* SnGe₂C [P6̄m2, hexagonal]: DFT-PBE (remark: without LO-TO splitting) highest phonon wavenumber at q = 0 (without LO–TO splitting) 605 cm^-1
* chalcopyrite ZnGeP2 [I-42d], +1% uniaxial strain along [001]: DFT-PBEsol (remark: without LO-TO splitting) highest phonon wavenumber at q = 0 (without LO–TO splitting) 383 cm^-1 [measured: unstrained ZnGeP2 (I-42d): highest zone-centre phonon 399 cm⁻¹ (optical phonon spectroscopy)]